Computed values

## CaSb2 (calcium diantimonide) in P2_1/m, (010) facet, slab thickness = 4.3 Å
PBE results
average nearest-neighbor distance: 2.964 Å
z_max − z_min of the slab's atomic positions: 2.605 Å
separation of the closest pair of atoms: 2.803 Å

## W2MoSi6 (001) in C222, slab thickness = 6.6 Å
PBE results
surface energy per unit area: 2.1 J m-2

## HfTa2C3 (001) in I4/mmm, slab thickness = 20.2 Å
vdW-DF-cx results
electron work function: 3.8 eV

## ZrSn2Se3S3, 2D sheet
HSE03 results
remark: doubtful
E_vac − E_VBM: 6.6 eV

## ordered CaGe0.5Sn1.5O3 in Cm
PBEsol results
hole effective mass mh* harmonically averaged over directions: 2.321 m_0
highest phonon frequency at q = 0 for the cell used in the calculation: 557.2 cm⁻¹

## ordered Ge0.75Si0.25 in P3m1
PBEsol results
unit cell dimension a: 3.948 Å
c: 13.01 Å

## TiCu (11-20) in P-6m2, slab thickness = 7.9 Å
PBEsol results
near-Fermi-level density of states (DOS, window half-width ≈ 0.2 eV): 1.183 states/eV per atom

## Mg6As2BiSb in C2, neutral arsenic vacancy (VAs) (site 1 of 2), 30 atoms per supercell, pure elements as reference
PBE results
E_f: 3.0 eV

## Al2PAs in R3m, (11-20) surface, 9.9 Å film
LDA results
remark: doubtful: it includes the strain energy of another functional's geometry
surface energy per unit area: 1.0 J m-2

## MoSiC2 in P63mc, neutral Si vacancy, 32-atom cell, from the pure elements
SevenNet-0 (machine-learned potential) results
E_f: 5.2 eV

## ordered LiTa0.5Nb0.5O3 in R3, manganese dopant on a lithium site (MnLi) (site 1 of 2), 1 of 8 replaced
PBEsol results
ΔE_sub: 3.1 eV

## ordered W0.5Mo0.5Te2, 2D sheet
LDA results
remark: doubtful: it includes the strain energy of another functional's geometry
formation enthalpy: -0.1 eV atom⁻¹

## B2 CoFe
PBEsol results
near-Fermi-level density of states (DOS, window half-width ≈ 0.2 eV): 0.700 states/eV per atom
average Fermi velocity: 3.921 10⁵ m/s
near-EF spin polarization: -54.62 %
maximum local spin moment: 2.795 μB
experimental value: ordered moment = 3.05 μB (ordered CsCl type, for Fe, approximate)

## D019 Mg0.75Cd0.25 (10-11), slab thickness = 3.7 Å
CHGNet 0.3.0 (machine-learned potential) results
surface energy per unit area: 0.5 J m-2

## Sr4Bi3 in I-43d, neutral bismuth vacancy (VBi), supercell of 28 atoms
PBE results
mean radial displacement of the defect's first coordination shell (positive outward): 0.217 Å
largest atomic shift in the host crystal: 0.300 Å

## ordered MgCl1.5Br0.5 (11-20) in P-6m2, slab thickness = 10.8 Å
PBE+D3(BJ) results
remark: doubtful: it includes the strain energy of another functional's geometry
surface energy per unit area: 0.1 J m-2

## TaMoS4 in P-6m2, tellurium dopant on a sulfur site (TeS) (next to 3 Ta), 1 of 16 replaced
r2SCAN results
near-Fermi-level density of states (DOS, window half-width ≈ 0.4 eV): 0.294 states/eV per atom

## La3LuO6 in Cm, (010) surface, 7.7 Å film
HSE06 results
calculated direct gap Eg,dir: 3.856 eV

## TaNb2CN2 in Immm, neutral niobium vacancy (VNb), 30 atoms per supercell, pure elements as reference
PBEsol results
E_f: 1.4 eV

## Cd2Zn2Te3Se in R3m
HSE06 results
calculated electronic band gap: 1.4 eV

## AgAuF4 (silver tetrafluoroaurate) in I4/mcm
HSE06@PBE results
calculated largest gap near EF: 3.040 eV
calculated energy separation between the highest filled and lowest empty states: 3.040 eV

## Mg3ZnS4 in P4/mmm, (110) surface, 5.1 Å film
LDA results
E_vac − E_VBM: 5.7 eV

## Mg5In (10-10) in P-62m, slab thickness = 14.4 Å
revPBE results
remark: doubtful: it includes the strain energy of another functional's geometry
surface energy per unit area: 0.8 J m-2

## CaCu5-type YNi5, neutral yttrium on the nickel site (YNi) (6-fold site), 36-atom simulation cell, Ni-rich chemical potentials
PBE results
E_f: 3.3 eV

## BaSrZrNbO6 in F-43m, neutral Sr-on-Ba antisite, 40-atom cell
PBEsol results
mean radial displacement of the defect's first coordination shell (positive outward): -0.029 Å
largest atomic shift in the host crystal: 0.029 Å

## Hf2Si3C5 in Cm, tantalum dopant on a hafnium site (TaHf) (site 1 of 2), 1 of 6 replaced
AM05 results
remark: doubtful: it includes the strain energy of another functional's geometry
ΔE_sub: 0.5 eV

## rhombohedral diantimony triselenide
r2SCAN+D3(BJ) results
formation enthalpy: -0.3 eV atom⁻¹
experimental value: Sb2Se3 (Pnma): formation enthalpy = -127.9 kJ/mol (powder, 298.15 K, direct-synthesis block calorimetry)

## LiAgTa2O6 in R3, neutral tantalum vacancy (VTa) (site 2 of 2), 40 atoms per supercell, pure elements as reference
PBE results
remark: doubtful: it includes the strain energy of another functional's geometry
E_f: 12.9 eV

## MgHg2Zn3O6 in C2
PBEsol results
ρ: 7.346 g/cm^3
average nearest-neighbor distance: 2.022 Å
unit cell dimension a: 10.77 Å
unit-cell edge length b: 4.734 Å
c: 6.763 Å
β (conventional cell): 109.8 °

## Ta2O5 in Pmmn, (010) surface, 19.7 Å film
LDA results
remark: doubtful: it includes the strain energy of another functional's geometry
surface energy per unit area: 1.0 J m-2

## PtPdGeSi in Pmc21, (010) surface, 12.2 Å film
PBEsol results
electron work function: 4.4 eV

## RhCo2 (010) in Immm, slab thickness = 3.6 Å
PBE results
surface energy per unit area: 2.2 J m-2